Compound	Space group	System	Functional	Remark	Result	experimental value
NaRbK2OI2	I4mm	-	HSE06 hybrid DFT	-	ΔH$_f$ -1.4 eV atom⁻¹	-
tetragonal N$_2$OZr$_2$	I4/mmm, no. 139	-	DFT-LDA	-	C$_{33}$ 284.9 GPa; C$_{44}$ 17.25 GPa; Poisson's ratio (Voigt–Reuss–Hill average) 0.389; longitudinal wave velocity of the polycrystalline aggregate 7.028 km/s; S-wave velocity of the polycrystalline material 2.993 km/s; Debye temperature Θ$_D$ from the average sound velocity 390.1 K	-
tetragonal Mg$_3$Rh$_4$Zr	P4/mmm, no. 123	-	MACE-MPA-0 (machine-learned potential)	without LO-TO splitting	ω$_{max}$(Γ) 314 1/cm	-
ZnCN2	I-4m2	-	RPA@r2SCAN	-	ΔH$_f$ -0.1 eV atom⁻¹	-
triclinic La$_4$SSe$_5$	P$\bar{1}$, no. 2	-	r2SCAN meta-GGA	-	compression modulus 40 GPa	-
rhombohedral HgMgS$_2$	R3m, no. 160	-	PBEsol+D3(BJ)	-	volume 24 A^3/atom	-
tetragonal Al$_2$Se$_5$	I4/m, no. 87	uniaxial strain ε = +2% along [100]	r2SCAN meta-GGA	without LO-TO splitting	ω$_{max}$(Γ) 417 1/cm	-
orthorhombic C$_3$NbTaTi	Imm2, no. 44	-	DFT-LDA	-	calculated band-gap energy 0.0 eV	-
rhombohedral NiSi$_4$Ti	R$\bar{3}$m, no. 166	uniaxial strain ε = +0.75% along [11$\bar{2}$0]	DFT (PBEsol)	-	volume 14 A^3/atom	-
Sc2ZnHfO6	R3	-	r2SCAN+D3(BJ)	-	hole eff. mass (directional harmonic avg.) 2.119 m_0	-
monoclinic CsNbRb$_2$Se$_3$Te	Cm, no. 8	-	r2SCAN meta-GGA	-	calculated band-gap energy 2.1 eV	-
rhombohedral zinc oxide	R3m, no. 160	-	MACE-MPA-0 (machine-learned potential)	-	lowest Γ-point phonon frequency excluding acoustic modes (imaginary reported as negative) 57.37 1/cm	-
monoclinic Al$_2$Cs$_2$SSb$_2$	C2/m, no. 12	-	DFT-LDA	-	calculated band-gap energy 0.8 eV	-
trigonal CGe$_3$Si$_3$Sn	P3m1, no. 156	-	HSE06 hybrid DFT	-	Debye temperature Θ$_D$ from the average sound velocity 465.8 K	-
cubic Ir$_2$ZnZr	Fm$\bar{3}$m, no. 225	-	SOGGA	-	calculated band-gap energy 0.0 eV	-
rock-salt TiN	Fm-3m	+1% biaxial strain in the (001) plane	GFN1-xTB (tight binding)	-	strain energy per atom 2.542 meV per atom; direction-averaged in-plane stress σ$_{ip}$ (positive for tension) 3.678 GPa	-
Ga4AlBN6	R3	at 6 GPa	r2SCAN+D4	-	volume 10 A^3/atom	-
MgHfZnGa	Pmmm	+2.25% biaxial strain in the (010) plane	r2SCAN meta-GGA	-	longest Zn–neighbour distance in the first coordination sphere 2.998 Å; out-of-plane strain ε$_⊥$ for the (010) orientation -1.542 %	-
trigonal GePb$_2$Sn	P3m1, no. 156	-1.6% biaxial strain parallel to (0001)	r2SCAN meta-GGA	-	volume 34 A^3/atom	-
Sn2GeSSe5	P3m1	-	r2SCAN+D3(BJ)	-	volume 25 A^3/atom	-
tetragonal GeSi$_3$	P$\bar{4}$m2, no. 115	[100], [001] shear strain component = +3%	PET-OMat-S (machine-learned potential)	-	strain energy per atom 4.261 meV per atom; shear stress σ$_s$ 2.107 GPa	-
monoclinic Cd$_3$Mg$_2$S$_4$Se	Cm, no. 8	-	DFT-LDA	-	volume 24 A^3/atom	-
monoclinic AlCu	Pm, no. 6	-	DFT-LDA	-	volume 13 A^3/atom	AlCu (C2/m): volume = 14.03 Å³/atom (diffraction)
rhombohedral In$_3$N$_7$Sc$_4$	R3m, no. 160	uniaxial strain ε = -4.5% along [0001]	r2SCAN meta-GGA	-	average strain perpendicular to the loading direction 0.983 %	-
rhombohedral Ba$_2$CuIr	R3m, no. 160	-	DFT (PBEsol)	-	compression modulus 24 GPa	-
Ga2GeO5	Cmcm	-	HSE06 hybrid DFT	-	volume 11 A^3/atom	-
monoclinic Si$_2$TaTi	P2/m, no. 10	-	r2SCAN meta-GGA	-	ΔH$_f$ -0.2 eV atom⁻¹	-
monoclinic BGePSi	Cc, no. 9	-	MACE-MPA-0 (machine-learned potential)	-	volume 16 A^3/atom	-
rhombohedral magnesium gallium selenide	R$\bar{3}$m, no. 166	-	vdW-DF3-opt2	doubtful: the gap is so narrow that the bands may be crossed or inverted	calculated minimum direct band gap 0.137 eV	band gap = 2.2 eV (290 K, optical absorption)
tetragonal Al$_6$CaPd	P4/mmm, no. 123	-	MACE-MPA-0 (machine-learned potential)	-	ΔH$_f$ -0.4 eV atom⁻¹	-
orthorhombic Fe$_2$Mg$_3$MnPt$_6$	Cmmm, no. 65	-	PBEsol+DMFT	not the ground state	maximum long-time d-shell magnetic moment in the paramagnetic phase 3.941 μB; largest instantaneous d-shell moment m$_{inst}$ 4.042 μB	-
orthorhombic CaK$_2$Te$_2$	Ibam, no. 72	-	r2SCAN+SOC	-	ΔH$_f$ -1.4 eV atom⁻¹	-